r2SCAN+rVV10 gives ZrIn2SiTe [No. 129] a volume of 23.2 Å³ per atom. rev-vdW-DF2 predicts that Ta2CTe2 [No. 186] has a volume of 19.6 Å³ per atom. DFT (r2SCAN) predicts that ZrPH [P4/nmm] has a volume of 12.9 Å³ per atom. DFT (r2SCAN) gives CsLa5Ni12Ge12 [P4/mmm] a volume of 18.4 Å³ per atom. DFT (r2SCAN) predicts that Sc8RhTi31N40 [No. 83] (non-spin-polarized) has a volume of 9.8 Å³ per atom. DFT (r2SCAN) predicts that CdAlAsS [No. 29] has a volume of 23.9 Å³ per atom. DFT (r2SCAN) gives Lu2Mo3O12 [P-421m] a volume of 16.2 Å³ per atom. DFT (r2SCAN) predicts that Pt2NiGa [Pmmn] has a volume of 13.8 Å³ per atom. DFT (r2SCAN) gives CaCr6Te13O36 [P3] a volume of 20.7 Å³ per atom. DFT (r2SCAN) gives Mn8Ir9Au5Al4 [No. 65] a volume of 14.6 Å³ per atom. DFT (r2SCAN) predicts that Li7Ba6Cu3MgGe4Si2S24 [No. 3] has a volume of 22.7 Å³ per atom. DFT (r2SCAN) gives Cu3Au-type Pt3Ge a volume of 15.2 Å³ per atom. DFT (r2SCAN) predicts that Li3InV2O8 [No. 212] has a volume of 10.4 Å³ per atom. DFT (r2SCAN) gives Ni4Al3Si [No. 164] a volume of 12.3 Å³ per atom. hybrid DFT (HSE06) gives MgZnO2 [Pmc21] a volume of 11.9 Å³ per atom. r2SCAN+rVV10 gives RhIr(CN)4 [I4/m] a volume of 14.4 Å³ per atom. r2SCAN+U gives Ba4Cu3ReO12 [I4/mmm] a volume of 13.3 Å³ per atom. In experiments on As2Se3 (P21/c), the volume is 25.93 Å³/atom (diffraction). r2SCAN+D4 predicts that As2Se3 [No. 9] has a volume of 29.0 Å³ per atom. r2SCAN+rVV10 gives Na10YSb9Te20 [No. 15] a volume of 30.9 Å³ per atom. DFT (r2SCAN) predicts that CsTa13GaBi4 [No. 47] has a volume of 23.6 Å³ per atom. hybrid DFT (HSE06) predicts that BaGeSiO5 [No. 33] has a volume of 16.0 Å³ per atom. r2SCAN+U gives Al2WO6 [No. 60] a volume of 9.5 Å³ per atom. r2SCAN+U gives NiRe2O8 [No. 164] a volume of 16.0 Å³ per atom. DFT (r2SCAN) gives HfPt2 [No. 225] a volume of 19.9 Å³ per atom. r2SCAN+rVV10 predicts that Ba3MgCdAs2Se2 [No. 160] has a volume of 30.9 Å³ per atom. DFT (r2SCAN) predicts that La3AlHf5Se3S10 [No. 12] has a volume of 24.1 Å³ per atom. As measured, K3VO4 (I-42m) has a volume of 17.82 Å³/atom (diffraction). r2SCAN+U gives K3VO4 [No. 198] a volume of 17.7 Å³ per atom. DFT (r2SCAN) predicts that Mn5CdSb3 [No. 129] has a volume of 20.1 Å³ per atom. r2SCAN+rVV10 gives Ca2Pd2Ge [Cmce] a volume of 21.1 Å³ per atom. r2SCAN+U gives PtRuCl6 [Fdd2] a volume of 23.4 Å³ per atom. DFT (r2SCAN) gives W3B2 [No. 127] a volume of 11.5 Å³ per atom. r2SCANh gives Sr7PtSn8O24 [P1] a volume of 13.1 Å³ per atom.